Computed values

1. PbSi7C2 in Imm2: AM05 electronic density of states near the Fermi level (within about 0.2 eV) 0.215 states/eV per atom
2. La2Pd4Pt2In in C2/m: HSE06 calculated E$_{gap}$ 0.00 eV
3. Rb$_2$MoWCl$_{12}$ in R-3m, +3% (0001) biaxial strain: r²SCAN (remark: doubtful: the average over energy may be far from the value at the Fermi level itself, and can even change the other way) electronic density of states near the Fermi level (within about 0.4 eV) 0.465 states/eV per atom
4. Fe$_5$PtPd$_3$Ni in P4mm: EAM (force field) Voigt–Reuss–Hill shear modulus 54.03 GPa, modulus of elasticity (Hill average) 146.8 GPa, stiffness matrix element C11 255.2 GPa, stiffness matrix element C12 109.7 GPa, stiffness matrix element C13 160.3 GPa, stiffness matrix element C33 192.1 GPa
5. HfB12 in Fm-3m: BEEF-vdW electronic density of states near the Fermi level (within about 0.4 eV) 0.099 states/eV per atom, Voigt–Reuss–Hill shear modulus 206.3 GPa, modulus of elasticity (Hill average) 480.3 GPa, stiffness matrix element C11 437.2 GPa, stiffness matrix element C12 139.0 GPa, stiffness matrix element C44 256.3 GPa
6. Sr2CoPd3Ge4 in P-4m2: PET-OMat-S (machine-learned potential) Voigt–Reuss–Hill shear modulus 28.18 GPa, modulus of elasticity (Hill average) 75.98 GPa, stiffness matrix element C11 121.3 GPa, stiffness matrix element C12 48.87 GPa, stiffness matrix element C13 75.32 GPa, stiffness matrix element C33 110.1 GPa
7. Nb4N3 in Cmmm: HSE06 electronic density of states near the Fermi level (within about 0.2 eV) 0.331 states/eV per atom
8. La$_2$Mn$_3$ZnSn$_4$ in P-4m2, lattice parameters set to La$_2$Mn$_3$ZnGe$_4$ values: PBEsol average nearest-neighbour interatomic distance 2.608 Å, mean bond length between the Sn site and its 5 nearest neighbours 2.500 Å
9. MgSb$_4$Te$_7$ in P-3m1: HLE16 hole effective mass (harmonic mean over directions) 0.238 mₑ
10. CaMnWO$_6$ in P312: r²SCAN stiffness matrix element C44 48.13 GPa, maximum local spin moment 2.821 μ_B, ν (Hill average) 0.293, longitudinal wave velocity of the polycrystalline aggregate 5.905 km s⁻¹, isotropic aggregate V$_S$ 3.193 km s⁻¹, Θ$_D$ (elastic) 459.2 K
11. TaW$_2$B$_4$ in Immm, shear strain of +2.25% between the [100] and [010] directions: r²SCAN electronic density of states near the Fermi level (within about 0.2 eV) 0.293 states/eV per atom, total energy per atom referenced to zero strain 4.088 meV per atom, shear stress τ 5.923 GPa
12. HfZr$_2$N$_2$ in Immm: HSE06 Θ$_D$ (elastic) 504.5 K
13. Pt$_2$Al$_3$ in P-3m1: r²SCAN cell length a 4.210 Å, c-axis length 5.186 Å, mass per unit volume 9.827 g/cm^3, average nearest-neighbour interatomic distance 2.511 Å, shortest Pt–neighbor distance in the first coordination shell 2.493 Å, maximum distance from Pt to its first-shell neighbors 2.981 Å; vs experiment: a = 4.207, c = 5.173 Å (Ni2Al3 type, powder XRD with LaB6 standard); Pt2Al3 (phase not stated): density = 9.862 g/cm³ (phase stable below 1794 K, X-ray)
14. Zn2GaMg in Pmma: MACE-MPA-0 (machine-learned potential) (remark: without LO-TO splitting) maximum zone-center phonon frequency (no LO-TO splitting) 227 1/cm
15. SiCl$_3$ in R-3, shear strain of +0.75% between the [1-100] and [11-20] directions: HSE06+D3 (remark: doubtful) m$_e$* 1.61 mₑ
16. Ni$_4$In$_3$Sn$_2$Sb in P3m1: revTPSS (remark: doubtful: it includes the strain energy of another functional's geometry) E$_{form}$ -0.18 eV atom⁻¹
17. Sr$_2$CaGa$_2$As$_4$ in C2/m, -2.4% (001) biaxial strain: r²SCAN cell length a 15.30 Å, lattice parameter b 4.015 Å, c-axis length 7.570 Å, mass per unit volume 4.931 g/cm^3, average nearest-neighbour interatomic distance 2.658 Å, shortest Ca–neighbor distance in the first coordination shell 2.946 Å
18. Cs2CaZn2S4 in C2/m: MGGAC m$_e$* 0.50 mₑ
19. Ba$_2$Mo$_2$CO$_5$ in P4/mmm: PBEsol K$_0$ 189 GPa
20. cubic spinel CdIn$_2$O$_4$, 4 GPa: DD-r²SCANH calculated E$_{gap}$ 3.30 eV
21. CaAu$_4$Pt$_2$ in I4/mmm: PET-OMAD-S (machine-learned potential) stiffness matrix element C44 31.32 GPa, ν (Hill average) 0.376, longitudinal wave velocity of the polycrystalline aggregate 3.602 km s⁻¹, isotropic aggregate V$_S$ 1.605 km s⁻¹, Θ$_D$ (elastic) 205.4 K
22. SrCaPtCuAl$_4$ in P1: r²SCAN+SOC electronic density of states near the Fermi level (within about 0.4 eV) 0.395 states/eV per atom
23. TiFe2Ga in Fm-3m: PBEsol net magnetization 0.22 μB/atom
24. Pb$_5$HgSe$_6$ in C2/m, +1.5% (001) biaxial strain: HSE06 calculated E$_{gap}$ 0.66 eV
25. Pb$_5$HgS$_3$Te$_3$ in P3m1: SevenNet-l3i5 (machine-learned potential) volume per atom 30.1 Å3/atom
26. NiAgPt in Imma, 4.5 GPa: PBEsol cell length a 5.162 Å, lattice parameter b 4.800 Å, c-axis length 6.746 Å, mass per unit volume 14.37 g/cm^3, average nearest-neighbour interatomic distance 2.515 Å, mean bond length between the Ag site and its 6 nearest neighbours 2.486 Å
27. Y3NbO7 in Cmcm, +0.8% biaxial strain in the (001) plane: PBEsol hole effective mass (harmonic mean over directions) 2.087 mₑ, total energy per atom referenced to zero strain 1.437 meV per atom, half-trace of the in-plane stress tensor (compression negative) 2.209 GPa
28. CrRh$_3$ in Pm-3m, noncollinear tetrahedral spin configuration: LDA electronic density of states near the Fermi level (within about 0.4 eV) 1.238 states/eV per atom, maximum local spin moment 0.077 μ_B
29. Ag$_2$Mo$_2$O$_7$ in P-1, -1% (100) biaxial strain: HSE06 calculated direct band gap 3.460 eV, total energy per atom referenced to zero strain 0.365 meV per atom, half-trace of the in-plane stress tensor (compression negative) -0.473 GPa; vs experiment: unstrained Ag2Mo2O7 (P-1): smallest direct gap = 2.71 eV (diffuse reflectance)
30. Cd$_5$STe$_4$ in Imm2: PBEsol volume per atom 32.1 Å3/atom
31. Ta$_2$RuCo$_3$Ni$_2$ in Cmmm: HSE06 volume per atom 12.9 Å3/atom
32. rhombohedral AsNaO6Sc2 in R3, #146: HSE06 volume per atom 11.3 Å3/atom